First-principles data

Q: What does HSE06 give for LaIrSb [#109]?
A: The density of states within about 0.2 eV of the Fermi level is 0.346 states/eV per atom.

Q: What does r2SCAN give for Nb5Ni [Cmmm]?
A: The longest distance from Ni to its first shell of neighbours is 3.304 Å.

Task: estimate the rev-vdW-DF2 result for Sn2PtSe6 [#162] ((0001)-plane biaxial strain: +1.5%, cell clamped out of plane).
Answer: energy relative to the unstrained cell 4.919 meV/atom and mean in-plane stress, positive in tension 1.976 GPa

Task: estimate the MACE-MPA-0 (machine-learned potential) result for orthorhombic ZnGeN2 [Pna21] (+1.5% biaxial strain in the (001) plane).
Answer: volume 12.1 Å³/atom
Measurements on unstrained ZnGeN2 (Pna21) find a volume of 11.40 Å³/atom (diffraction).

Task: estimate the r2SCAN result for Ga7N2P4As [R3m].
Answer: lowest optical phonon at the zone centre (negative if imaginary) 44.36 cm⁻¹

Task: estimate the r2SCAN result for Pd9AgAu2 [#164].
Answer: density of states within about 0.4 eV of the Fermi level 1.141 states/eV per atom, highest zone-centre vibration of the computed cell 205.6 cm⁻¹ and energy of mixing from Pd3Ag and Pd3Au in the Pm-3m structure -2.851 meV/atom

Task: estimate the HSE06 result for CaF2 [Pnnm] (remark: doubtful: it includes the strain energy of another functional's geometry).
Answer: formation energy -4.03 eV/atom
When CaF2 (Fm-3m) is measured, the formation enthalpy is -1228 kJ/mol (298 K).

Task: estimate the r2SCAN result for RbAg3Mg4Sb4 [#107] (remark: doubtful: the cell and its end members may not have kept one structure).
Answer: energy of mixing from RbMgSb and AgMgSb in the P4/nmm structure 73.78 meV/atom